First-principles data

Task: estimate the r²SCAN result for ScAlO<sub>3</sub> (scandium aluminate) [Cm, #8].
Answer: atomic volume 10.8 Å3/atom
In the lab, ScAlO3 (Pnma) shows a volume of 9.30 Å³/atom (diffraction).

Q: What does r²SCAN give for GaAlAs2 [P3m1]?
A: The atomic volume is 22.8 Å3/atom.

Q: What does MACE-MPA-0 (machine-learned potential) give for Sn4GeS3Te2 [R3m]?
A: The atomic volume is 28.0 Å3/atom.

Q: What does revPBE give for rock-salt TaC [Fm-3m]?
A: The atomic volume is 11.3 Å3/atom.
As measured, it has a volume of 11.04 Å³/atom (diffraction).

Task: estimate the GGA-PBEsol result for Ba4HfZrPb2O12 [I4/mmm].
Answer: atomic volume 15.1 Å3/atom

Q: What does r²SCAN give for Ac [Fm-3m]?
A: The atomic volume is 46.2 Å3/atom.

Q: What does PBE+D3(BJ) give for BiSbSeTe<sub>2</sub> [C2/m, #12]?
A: The atomic volume is 30.8 Å3/atom.

Task: estimate the GGA-PBE result for TaVO5 [P2/m].
Answer: atomic volume 15.7 Å3/atom
In experiments on TaVO5 (Pnma), the volume is 16.19 Å³/atom (diffraction).

Q: What does vdW-DF-cx give for cubic STO?
A: The atomic volume is 11.9 Å3/atom.
As measured, it has a volume of 11.91 Å³/atom (diffraction).

Task: estimate the GGA-PBEsol result for TiNb3Li4 [Im-3m].
Answer: atomic volume 14.8 Å3/atom

Task: estimate the PET-OMat-S (machine-learned potential) result for ordered YAl<sub>0.5</sub>Ga<sub>1.5</sub>N<sub>3</sub> [P1, #1].
Answer: atomic volume 13.3 Å3/atom

Task: estimate the PET-OMAD-S (machine-learned potential) result for Ca<sub>2</sub>WSeO<sub>8</sub> [I-4, #82].
Answer: atomic volume 12.5 Å3/atom

Q: What does PET-MAD-S 1.6 (machine-learned potential) give for rhombohedral antimony?
A: The atomic volume is 31.7 Å3/atom.
When it is measured, the volume is 30.21 Å³/atom (299 K, diffraction).

Q: What does GGA-PBEsol give for NiPd<sub>3</sub> [Pm-3m, #221]?
A: The atomic volume is 13.6 Å3/atom.

Q: What does optB88-vdW give for ordered Zr<sub>0.75</sub>Ti<sub>0.25</sub>Te<sub>2</sub> [P2/m, #10]?
A: The atomic volume is 30.0 Å3/atom.

Q: What does MACE-MPA-0 (machine-learned potential) give for ordered Mg<sub>0.5</sub>Zn<sub>0.5</sub>Si<sub>0.5</sub>Ge<sub>0.5</sub>O<sub>3</sub> [R3, #146]?
A: The atomic volume is 9.7 Å3/atom.

Task: estimate the GGA-PBE result for ordered Al<sub>0.25</sub>Ga<sub>0.75</sub>P [P-43m, #215].
Answer: atomic volume 20.8 Å3/atom

Q: What does GGA-PBE give for ScZn<sub>2</sub> [I4<sub>1</sub>/amd, #141]?
A: The atomic volume is 17.3 Å3/atom.

Q: What does PBE+D3(BJ) give for Ta<sub>2</sub>Mo<sub>2</sub>O<sub>11</sub> [R-3m, #166]?
A: The atomic volume is 15.7 Å3/atom.

Q: What does r2SCAN+rVV10 give for As<sub>2</sub>S<sub>3</sub> (arsenic(III) sulfide) [C2/m, #12]?
A: The atomic volume is 21.8 Å3/atom.
Experiment gives As2S3 (P21/c) a volume of 23.14 Å³/atom (diffraction).

Q: What does PET-OMAD-S (machine-learned potential) give for Ta<sub>4</sub>InTe<sub>4</sub>Se<sub>4</sub> [F-43m, #216]?
A: The atomic volume is 25.6 Å3/atom.

Task: estimate the GGA-PBEsol result for rhombohedral BiAlO<sub>3</sub>.
Answer: atomic volume 11.0 Å3/atom

Q: What does MACE-MPA-0 (machine-learned potential) give for Ba<sub>2</sub>BiSbO<sub>4</sub>Cl<sub>2</sub> [Amm2, #38]?
A: The atomic volume is 22.7 Å3/atom.

Task: estimate the PBEsol+D3 result for ilmenite-type potassium metaantimonate.
Answer: atomic volume 15.6 Å3/atom
Experimentally, it has a volume of 15.11 Å³/atom (diffraction).